First-principles data

bismuth triborate (space group Pca21, No. 29) by r²SCAN → cell volume per atom 9 Å³ per atom; vs measured: BiB3O6 (C2): volume = 11.13 Å³/atom (diffraction)
TiGeTe6 (space group C2/m, No. 12) by r2SCAN+rVV10 → cell volume per atom 30 Å³ per atom
magnesium aluminate (space group P21/c, No. 14) by r²SCAN → cell volume per atom 12 Å³ per atom; vs measured: MgAl2O4 (Fd-3m): volume = 9.87 Å³/atom (diffraction)
alpha-SrSiO3 (space group C2/c) by r2SCANh → cell volume per atom 15 Å³ per atom; vs measured: volume = 14.87 Å³/atom (293 K, diffraction)